Q: What does DFT-r2SCAN give for Bi2(SO3)(SO4)2 in Cc, No. 9?
A: The mass density is 4.80 g/cm3, the E_hull (compound itself excluded from the hull) is 35 meV/atom and the atomisation energy per atom is 4.20 eV per atom.

Task: estimate the DFT-r2SCAN result for SnN2 in Pa-3.
Answer: mass density 7.40 g/cm3, E_hull (compound itself excluded from the hull) 358 meV/atom and atomisation energy per atom 3.93 eV per atom

Task: estimate the DFT-HSE06 result for LaBiMgTiO6 in R3, No. 146.
Answer: calculated E_gap 4.28 eV

Task: estimate the r2SCAN+U result for Mg24CrV5O30 in C2/m, No. 12.
Answer: ΔEf -2.83 eV per atom

Task: estimate the r2SCAN+U result for a wadsleyite-type manganese(II) orthogermanate(001) slab.
Answer: surface energy per unit area 0.99 J/m2

Task: estimate the r2SCAN+rVV10 result for Ba2NdN2 in P-3m1 (remark: 4f levels left out).
Answer: calculated E_gap 0.00 eV

Task: estimate the DFT-r2SCAN result for a neutral Pt vacancy in Pt3In5 in R-3m (Pt-rich).
Answer: energy of formation 1.39 eV

Task: estimate the r2SCAN+U result for La4Co3WO12 in P21/c, No. 14.
Answer: site magnetic moment (max.) 2.58 μ_B, μ_0M_s 0.00 T and magnetic energy difference ΔE = E_other − EFM (lowest-energy other order) -47 meV per magnetic atom

Task: estimate the DFT-r2SCAN result for Cu3PSe2S2 in Pc, No. 7.
Answer: ΔEf -0.28 eV per atom

Q: What does DD-r2SCANH with spin-orbit coupling give for potassium triniobate in P21/m, No. 11?
A: The calculated E_gap is 5.13 eV.
In experiments on KNb3O8 (Cmcm), the band gap is 3.7 eV (powder).

Task: estimate the DFT-r2SCAN result for Y3Co in Pnma, No. 62.
Answer: ΔEf -0.03 eV per atom

Q: What does r2SCAN+rVV10 give for LiMoIn26P26 in R3m, No. 160?
A: The mass density is 4.81 g/cm3, the E_hull (compound itself excluded from the hull) is 87 meV/atom and the atomisation energy per atom is 3.41 eV per atom.

Q: What does RPBE give for a V6Cu7Al(001) slab in C2/m, No. 12 (remark: on (001), C next to Cu, O to Al and Cu)?
A: The RPBE activation energy for CO2 dissociation from the gas phase is 0.38 eV, the dissociation barrier of adsorbed CO2 (RPBE) is 0.55 eV, the CO2 dissociation TS energy (RPBE) is 0.38 eV and the DFT-RPBE energy of side-by-side CO2 dissociation products is -0.27 eV.

Task: estimate the DFT-r2SCAN result for WRu2Ir in P4/mmm, No. 123.
Answer: elastic shear modulus 198 GPa and E-modulus 501 GPa

Q: What does DFT-HSE06 give for TlLaMgWO6 in P21/m, No. 11?
A: The calculated minimum direct band gap is 3.83 eV, the calculated band gap including spin-orbit coupling is 3.44 eV, the mass density is 8.36 g/cm3 and the E_hull (compound itself excluded from the hull) is 39 meV/atom.

Task: estimate the r2SCAN+rVV10 result for Hf3Ni3Sb4 in I-43d, No. 220.
Answer: B0 139 GPa

Task: estimate the DFT-r2SCAN result for TcAl6 in Cmcm, No. 63.
Answer: magnetic moment 0.00 Bohr magnetons per atom

Task: estimate the r2SCANh result for Yb2ScTaO6 in P21/c, No. 14.
Answer: calculated E_gap 1.07 eV

Q: What does DFT-PBEsol give for Ba4IrPb12 in Im-3m, No. 229?
A: The magnetic moment is 0.00 Bohr magnetons per atom.

Q: What does DFT-r2SCAN give for ReTc3O in P-3m1, No. 164?
A: The ΔEf is -0.46 eV per atom.

Task: estimate the DFT-HSE06 result for Al2TeO6 in P42/mnm, No. 136.
Answer: calculated E_gap 4.23 eV

Q: What does DFT-r2SCAN give for KAgY2F8 in P21/m, No. 11?
A: The ΔEf is -3.71 eV per atom.

Task: estimate the DFT-r2SCAN result for Ca2Gd3Si3O13 in P63/m.
Answer: mass density 5.23 g/cm3, E_hull (compound itself excluded from the hull) 43 meV/atom and atomisation energy per atom 6.55 eV per atom

Task: estimate the DFT-r2SCAN result for a Heusler AgAuZn2(111) slab.
Answer: surface energy per unit area 1.04 J/m2